We ran optPBE-vdW on tetragonal intermetallic Rh$_2$MnIn (No. 123) (parallel spin alignment) and found that its largest spin moment on one atom is 3.634 μB.
When monoclinic gallium sesquisulfide (+2.25% shear deformation between [001] and [010]) is calculated with DFT (r2SCAN), the energy relative to the unstrained cell is 0.986 meV/atom and the shear stress is 0.639 GPa.
We ran DFT-PBEsol on tetragonal Mg$_2$GeO$_4$ (magnesium orthogermanate) (No. 122) (constrained to the Mg$_2$SiO$_4$ lattice) and found that its lowest optical phonon at the zone centre (negative if imaginary) is 95.25 cm⁻¹, its mean electronic relative permittivity is 3.159, its long-wavelength refractive index (mean over directions) is 1.778 and its birefringence (extraordinary less ordinary index) is -0.054. In experiments on unstrained Mg2GeO4 (spinel, Fd-3m), the refractive index is 1.768 (at 589 nm).
When tetragonal intermetallic TaZnAl$_2$ (No. 119) is calculated with SevenNet-l3i5 (machine-learned potential), the volume is 15.7 Å³/atom.
When orthorhombic ordered Mg$_{0.5}$Zn$_{0.5}$LaSn (No. 71) is calculated with DFT (r2SCAN), the energy of formation is -0.64 eV/atom.
We ran SOGGA on Ir3GaC (Pm-3m) and found that its bulk modulus is 295 GPa.
When orthorhombic ordered K$_2$Na$_{0.25}$Li$_{0.75}$As (No. 44) (constrained to the K$_8$NaLi$_3$P$_4$ lattice) is calculated with evGW0@PBEsol, the calculated smallest direct gap is 1.088 eV.
We ran r²SCAN+D3(BJ)-ATM on monoclinic C$_6$H$_{14}$N$_2$ (No. 14) (biaxial ε$_∥$ = +1.5%, (001) plane) and found that its mean electron mass is 1.34 m_e.
When C5H4N2O2 (P21/m) (-1% uniaxial strain along [010]) is calculated with rVV10, the volume is 9.5 Å³/atom. In experiments on unstrained C5H4N2O2 (P21/m), the volume is 10.17 Å³/atom (293 K, diffraction).
When monoclinic AgRhP$_2$O$_8$ (No. 12) (biaxial ε$_∥$ = +2%, (001) plane) is calculated with MS-PBEl, the density of states within about 0.4 eV of the Fermi level is 0.439 states/eV per atom, the spin polarisation near the Fermi level is -16.36 % and the largest spin moment on one atom is 0.357 μB.
When monoclinic ordered MgGeP$_{1.5}$As$_{0.5}$ (No. 6) is calculated with DFT (r2SCAN), the volume is 22.9 Å³/atom.
When hexagonal intermetallic La$_{12}$NiAuIn$_4$ (No. 189) is calculated with PET-OMat-S (machine-learned potential), the lowest optical phonon at the zone centre (negative if imaginary) is -36.63 cm⁻¹.
When orthorhombic Hf$_4$C$_3$N (No. 65) is calculated with DFT (LDA), the density of states within about 0.2 eV of the Fermi level is 0.170 states/eV per atom.
We ran DFT-PBEsol on Mn4GaGe3 (R3) (+3.6% biaxial strain in the (10-10) plane) and found that its net moment is 0.91 μB/atom.
When CdZn5 (Cmmm) is calculated with AM05, the density of states within about 0.2 eV of the Fermi level is 0.305 states/eV per atom.
When Lu8AsPS4 (Amm2) is calculated with DFT (r2SCAN), the density of states within about 0.4 eV of the Fermi level is 0.466 states/eV per atom.
We ran hybrid DFT (HSE06) on orthorhombic Ag$_3$AsS$_4$ (silver thioarsenate) (No. 31) (+2.25% shear deformation between [100] and [010]) and found that its mean distance to the nearest neighbour is 2.318 Å, its shortest distance from As to its first shell of neighbours is 2.174 Å and its longest distance from As to its first shell of neighbours is 2.190 Å.
We ran PET-OMat-S (machine-learned potential) on hexagonal niobium molybdenum carbide NbMoC$_2$ (No. 174) and found that its volume is 11.1 Å³/atom.
We ran optB86b-vdW on cubic intermetallic MgHfNi$_4$ (No. 216) (under biaxial strain of -3.6% in the (001) plane, other dimensions fixed) and found that its density of states within about 0.2 eV of the Fermi level is 0.628 states/eV per atom, its energy relative to the unstrained cell is 43.59 meV/atom and its mean in-plane stress, positive in tension is -16.19 GPa.
We ran DFT (r2SCAN) on hexagonal Pd$_2$Si (palladium silicide) (No. 189) (biaxial ε$_∥$ = -2%, (11$\bar{2}$0) plane) and found that its lattice constant a is 6.425 Å, its lattice constant c is 3.431 Å, its density is 9.548 g/cm³, its mean distance to the nearest neighbour is 2.448 Å, its shortest distance from Pd to its first shell of neighbours is 2.397 Å and its longest distance from Pd to its first shell of neighbours is 2.849 Å. Experimentally, unstrained Pd2Si (Fe2P type (C22), P-62m) has a = 6.496 Å (Pd-rich limit). Experimentally, unstrained Pd2Si (Fe2P type, P-62m) has a density of 9.589 g/cm³ (X-ray density).
We ran PET-OMat-S (machine-learned potential) on monoclinic intermetallic Co$_2$Ag$_2$CuRu (No. 12) and found that its energy of formation is 0.40 eV/atom.
When monoclinic strontium titanium oxide Sr$_2$Ti$_3$O$_8$ (No. 12) is calculated with DFT-PBEsol, the energy of formation is -3.22 eV/atom.
When YZn2AlGa (Pmm2) is calculated with PET-OMat-S (machine-learned potential), the volume is 18.5 Å³/atom.
When tetragonal yttrium nickel germanide YNi$_2$Ge$_2$ (No. 129) is calculated with SOGGA11, the volume is 17.0 Å³/atom.